Simulation summary

[DFT (PBE)] Li2PbSn (P4/mmm), +3% uniaxial strain along [110] (remark: doubtful: the k-mesh, or the interpolation on it, may be too coarse): D(E) averaged from about 0.2 eV below to about 0.2 eV above EF = 0.389 states/eV per atom, mean Fermi speed = 9.992 10⁵ m/s
[SevenNet-l3i5 (machine-learned potential)] AlScY2O6 (P4/mmm, tetragonal): lowest ω_opt(Γ) (< 0 if imaginary) = -221.3 cm^-1
[r2SCAN meta-GGA] antiperovskite Mn3GaC (Pm-3m), no spin: D(E) averaged from about 0.4 eV below to about 0.4 eV above EF = 1.404 states/eV per atom
[DFT (PBEsol)] GaAlFe4O8 (F-43m, cubic): E_f = -1.63 eV/atom
[DFT (PBEsol)] Nb2NAsO (P2/m, monoclinic), at 4 GPa: cell volume per atom = 17.5 Å^3/atom
[DFT (PBE)] KLaNb2O6 (P4/mmm): E_f = -2.77 eV/atom
[HSE06 hybrid DFT] zinc-blende SiGe, uniaxially strained by +2% along [111], zero transverse strain: theoretical electronic band gap = 1.07 eV; vs experiment: Si0.5Ge0.5 (alloy, amorphous): optical gap 1.45 eV (film, hydrogenated a-Si,Ge:H, about 50 at.% Ge, glow discharge, Tauc plot)
[PBE+D3(BJ)] SnVS4 (C2/m, monoclinic), +0.8% uniaxial strain parallel to [001]: lattice parameter a = 12.45 Å, length of lattice vector b = 3.443 Å, c = 6.314 Å, density ρ = 4.219 g/cm³, average nearest-neighbor distance = 2.409 Å, minimum distance from V to its nearest neighbors = 2.366 Å
[r2SCAN meta-GGA] Nb2MgBa3O9 (P-3m1, trigonal), at 10 GPa: theoretical electronic band gap = 3.35 eV
[PET-MAD-S 1.6 (machine-learned potential)] Ta2ScLuO8 (Cm, monoclinic), -3% uniaxial strain parallel to [100]: cell volume per atom = 14.0 Å^3/atom
[PET-OMat-S (machine-learned potential)] NbTa2Ge6 (C222, orthorhombic), (010) in-plane biaxial strain of +3%: strain energy per atom = 28.28 meV atom⁻¹, mean biaxial stress (tension positive) = 8.791 GPa
[revTPSS] orthorhombic perovskite SnCdO3 (remark: doubtful: it includes the strain energy of another functional's geometry): E_f = -1.52 eV/atom
[revTPSS] PdGe (P213, cubic): D(E) averaged from about 0.2 eV below to about 0.2 eV above EF = 0.325 states/eV per atom
[HSE06+D3(BJ)] VOCl (Pmmn, orthorhombic): theoretical electronic band gap = 2.40 eV; vs experiment: band gap 2.0 eV (orthorhombic layered oxyhalide (FeOCl type), optical absorption)
[rigid-ion Morse (force field)] Mg3Zn4O7 (Imm2), +2.25% shear strain between [010] and [100]: strain energy per atom = 0.249 meV atom⁻¹, tangential stress = 0.300 GPa
[PET-OMat-S (machine-learned potential)] MgAl3B8 (Pmmm): cell volume per atom = 8.7 Å^3/atom